Crystal	Symmetry	Case	Functional	Result	measured
hafnium platinum silicide (HfPtSi)	F4̄3m	temperature: 300	r2SCAN	lattice thermal conductivity along c at 300 K by the Boltzmann equation in r2SCAN 22.87 W/(m K)	-
2H delafossite CuAlO₂	-	temperature: 300	r2SCAN	lattice thermal conductivity along c at 300 K by the Boltzmann equation in r2SCAN 80.10 W/(m K)	CuAlO2 (delafossite, R-3m): thermal conductivity = 3.5 W/(m K) (298 K)
Sc₂PdPtBiSb	I2₁2₁2₁	temperature: 300, grain: 50	r2SCAN	lattice thermal conductivity along c at 300 K by the Boltzmann equation in r2SCAN 6.84 W/(m K); share of the lattice thermal conductivity in r2SCAN at 300 K that is left in grains of 50 nm 37 %	-
MgGeTeO₆	P312	temperature: 300, grain: 20	r2SCAN	lattice thermal conductivity along c at 300 K by the Boltzmann equation in r2SCAN 7.02 W/(m K)	-
ZrRuTe	F-43m	temperature: 300	r2SCAN	lattice thermal conductivity along c at 300 K by the Boltzmann equation in r2SCAN 18.35 W/(m K)	-
GaAlSi₂As₂	P3m1	temperature: 300	r2SCAN	lattice thermal conductivity along c at 300 K by the Boltzmann equation in r2SCAN 34.19 W/(m K)	-
rubidium niobium oxide (RbNb₃O₈)	P2₁/m	temperature: 300	r2SCAN	lattice thermal conductivity along c at 300 K by the Boltzmann equation in r2SCAN 1.78 W/(m K)	-
AlTiSbO₆	P4₂nm	temperature: 300	r2SCAN	lattice thermal conductivity along c at 300 K by the Boltzmann equation in r2SCAN 15.84 W/(m K)	-
aluminum arsenide (AlAs)	P6₃mc	temperature: 300	r2SCAN	lattice thermal conductivity along c at 300 K by the Boltzmann equation in r2SCAN 68.09 W/(m K)	AlAs (F-43m): thermal conductivity = 91 W/(m K) (300 K, handbook value)
GeSiAs₂	R3m	temperature: 300	r²SCAN+D4	lattice thermal conductivity along c at 300 K by the Boltzmann equation in r2SCAN 3.23 W/(m K)	-
CuSbTeSe	Pnma	temperature: 300	r²SCAN+rVV10	lattice thermal conductivity along c at 300 K by the Boltzmann equation in r2SCAN 0.97 W/(m K)	-
Tl₂Ba₂Bi₂Mg₁₁F₃₄	P1̄	temperature: 300	r2SCAN	lattice thermal conductivity along c at 300 K by the Boltzmann equation in r2SCAN 1.31 W/(m K)	-
indium tantalum oxide (InTaO₄)	I4₁md	temperature: 300	r2SCAN	lattice thermal conductivity along c at 300 K by the Boltzmann equation in r2SCAN 11.35 W/(m K)	-
AlAsO₄	I4₁md	temperature: 300, grain: 20	r2SCAN	lattice thermal conductivity along c at 300 K by the Boltzmann equation in r2SCAN 31.32 W/(m K)	-
BeSiF₆	R3̄	temperature: 300	r2SCAN	lattice thermal conductivity along c at 300 K by the Boltzmann equation in r2SCAN 5.81 W/(m K)	-
cesium tantalum vanadium telluride (Cs₆TaVTe₈)	Pmn2₁	temperature: 300	r²SCAN+rVV10	lattice thermal conductivity along c at 300 K by the Boltzmann equation in r2SCAN 0.18 W/(m K)	-
magnesium cadmium selenide (Mg₃Cd₅Se₁₆)	R3̄	temperature: 300	r²SCAN+rVV10	lattice thermal conductivity along c at 300 K by the Boltzmann equation in r2SCAN 1.52 W/(m K)	-
yttrium tungsten oxide (Y₂W₃O₁₂)	P2₁/c	temperature: 300	r2SCAN	lattice thermal conductivity along c at 300 K by the Boltzmann equation in r2SCAN 0.80 W/(m K)	-
calcium molybdenum rhenium oxide (Ca₂MoRe₂O₁₂)	C2/c	temperature: 300	r2SCAN	lattice thermal conductivity along c at 300 K by the Boltzmann equation in r2SCAN 1.27 W/(m K)	-
K2Hg2Sb2Te5Se	Pmn21	temperature: 300	r2SCAN	lattice thermal conductivity along c at 300 K by the Boltzmann equation in r2SCAN 0.27 W/(m K)	-
RbCa₂Y₃In₂Te₈	C2/m	temperature: 300	r2SCAN	lattice thermal conductivity along c at 300 K by the Boltzmann equation in r2SCAN 1.22 W/(m K)	-
SnGeTe₂	R3m	temperature: 300	r²SCAN+rVV10	lattice thermal conductivity along c at 300 K by the Boltzmann equation in r2SCAN 1.45 W/(m K)	-
lithium barium sulfide (Li₂BaS₂)	I4/mmm	temperature: 300	r²SCAN+rVV10	lattice thermal conductivity along c at 300 K by the Boltzmann equation in r2SCAN 4.10 W/(m K)	-
magnesium zinc beryllium sulfide (MgZn₂BeS₄)	I4̄2m	temperature: 300	r²SCAN+rVV10	lattice thermal conductivity along c at 300 K by the Boltzmann equation in r2SCAN 15.83 W/(m K)	-